DFT results

TiCoRu2Al2 in P3m1 was studied in DFT (r2SCAN), where its spin polarization of the current (negative for minority spin) equals 7 %, its smallest principal value of the plasma frequency tensor equals 2.21 eV, its maximum plasma frequency over all directions equals 3.22 eV, its resistivity–MFP product equals 19.4 10⁻¹⁶ Ω m², its ρ0λ along the optimal transport axis equals 16.0 10⁻¹⁶ Ω m² and its resistivity–mean free path product along the least favorable axis equals 33.2 10⁻¹⁶ Ω m².
ThCu2Te3 in Cmcm, #63 was studied in r2SCAN+rVV10, where its incompressibility equals 74 GPa.
PdLu6Ge2Si8 in Pmm2, #25 was studied in DFT (r2SCAN), where its modulus of rigidity (G) equals 56 GPa and its Young's modulus E equals 142 GPa.
Within DFT (r2SCAN), Cu7Ni3Ge2 in P-3m1, #164 is found to have a formation energy per atom of -0.02 eV/atom.
In experiments on Ba2GeS4 (Pnma), the volume is 26.92 Å³/atom (diffraction). Ba2GeS4 in Pnma, #62 was studied in DFT (r2SCAN), where its V/N equals 27.6 Å³/atom.
Phosphorus on the sulfur site (P_S) in GaZn3RbS5 in C2, #5 was studied in r2SCAN, against HSE06's band edges, where its distance of the deepest charge transition level from the closer band edge equals 1.33 eV, its EA − EV equals 1.33 eV and its classical energy barrier to non-radiative capture at the defect equals 1.51 eV.
Within DFT (r2SCAN), Li8MgNi in P4mm is found to have a calculated band-gap energy of 0.00 eV.
Mn6Fe4Ge5Si in P1 was studied in DFT (r2SCAN), where its highest magnetic moment on any atom equals 3.41 μB, its saturation magnetic polarisation Js equals 1.53 T, its abs(P(EF)) equals 30 % and its magnetic energy difference ΔE = E_other − EFM (lowest-energy other order) equals 12 meV per magnetic atom.
Hf2LaN4 in P21/c, #14 (without spin polarization) was studied in DFT (r2SCAN), where its ρ equals 9.50 g/cc and its crystal binding energy relative to isolated atoms equals 6.71 eV/atom.
Within DFT (r2SCAN), Ga2HfMgSc2B7 in R-3m, #166 is found to have a ρ of 5.66 g/cc, a crystal binding energy relative to isolated atoms of 5.70 eV/atom and a total density of states (TDOS) at EF of 0.217 per eV per atom.
A (001)-oriented surface of AcAsS in Pnma, #62 was studied in HSE06, as a correction to r2SCAN+rVV10 (remark: about 1.4 eV less on a face of like energy), where its ionisation energy (IE) of the most stable crystal face calculated with HSE06 equals 5.22 eV and its HSE06 electron affinity equals 4.23 eV.
Within r2SCAN+rVV10, Th3GdLaCa3Br24 in Pm, #6 is found to have a formation energy per atom of -2.10 eV/atom.
CdBrCl in Pnma, #62 was studied in r2SCAN+rVV10, where its energy separation to the next conduction band at the CBM equals 1.12 eV, its minimum splitting between the top two valence bands near the VBM equals 0.00 eV, its effective hole mass mh* along the direction of smallest mass equals 1.27 m_0, its mh* along the heaviest direction equals 6.02 m_0, its depth of the highest opposite-spin valence state below the valence band maximum equals 0.00 eV and its vertical energy spacing from the valence band edge to the next band below equals 0.06 eV.
Within r2SCAN+rVV10, NbTe2I2 in P-1, #2 is found to have an incompressibility of 22 GPa.
Within r2SCAN+rVV10, Sc2YGe6SbTe12 in C2/m, #12 is found to have a V/N of 29.8 Å³/atom.
GeNb2MoS6 in P6322, #182 was studied in DFT (r2SCAN), where its calculated band-gap energy equals 0.63 eV.
As measured, Ga2Se3 (F-43m) has a Young's modulus of 60.5 GPa (Berkovich nanoindentation). Within DFT (r2SCAN), beta-gallium(III) selenide in Cc, #9 is found to have a modulus of rigidity (G) of 23 GPa and a Young's modulus E of 57 GPa.
A (011)-oriented surface of gadolinium borate in Pnma, #62 (against: SiC) was studied in band alignment (HSE06, as a correction to r2SCAN) (remark: about 1.0 eV more on a face of like energy; the crystal distorts in a learned potential), where its HSE06 hole injection barrier from cubic SiC equals 0.17 eV and its lowest carrier injection barrier from cubic-phase SiC calculated with HSE06 for the lowest-energy facet equals 0.17 eV.
TlCa4N in Cmcm, #63 was studied in r2SCAN+rVV10, where its V/N equals 26.2 Å³/atom.
Within DFT (r2SCAN), alpha-strontium metatantalate is found to have an incompressibility of 137 GPa.
Within r2SCAN+rVV10, Cu3La3As4 in I-43d, #220 is found to have a modulus of rigidity (G) of 50 GPa and a Young's modulus E of 126 GPa.
Ru2Ba5O9I2 in R3m, #160 was studied in r2SCAN+rVV10, where its modulus of rigidity (G) equals 22 GPa and its Young's modulus E equals 54 GPa.
Within r2SCAN+rVV10, Ba12MoSn4P11 in P1 is found to have an incompressibility of 39 GPa.
A (101)-oriented surface of Bi2SnGa2 in I4/mmm, #139 was studied in RPBE (remark: perhaps lowered by a distortion), where its surface energy σ equals 0.18 J/m^2.
Within DFT (r2SCAN), NiPtO2 in R-3m is found to have a ρ of 11.15 g/cc, an E_compound − E_competing phases of -86 meV/atom, a crystal binding energy relative to isolated atoms of 4.93 eV/atom and a total density of states (TDOS) at EF of 0.41 per eV per atom.
Within r2SCAN+rVV10, Ta2Te3 in P63/mmc, #194 is found to have a modulus of rigidity (G) of 28 GPa and a Young's modulus E of 71 GPa.
Within r2SCAN+rVV10, a (100)-oriented surface of GaGeO6As in C2, #5 (remark: a learned potential puts a cut that couldn't be used 0.86 J/m² lower) is found to have a semi-local DFT ionization potential (IP) of 8.30 eV and a semilocal EA of 4.64 eV.
Within hybrid DFT (HSE06), MnGaN2 in I-42d is found to have a calculated band-gap energy of 0.43 eV.
Within DFT (r2SCAN), ordered Hf0.5Ti0.5B2 in P6/mmm, #191 is found to have a ρ of 8.11 g/cc, an E_compound − E_competing phases of 12 meV/atom, a crystal binding energy relative to isolated atoms of 7.05 eV/atom and a total density of states (TDOS) at EF of 0.11 per eV per atom.
Ti15Lu16SbO56 in R-3m, #166 was studied in hybrid DFT (HSE06), where its calculated band-gap energy equals 1.63 eV.
Within r2SCAN+rVV10, Hg30Be8SnTcSe40 in P1 is found to have a V/N of 26.0 Å³/atom.
HfNH in Pnma was studied in optB86b-vdW, where its ρ equals 10.23 g/cc and its E_compound − E_competing phases equals 68 meV/atom.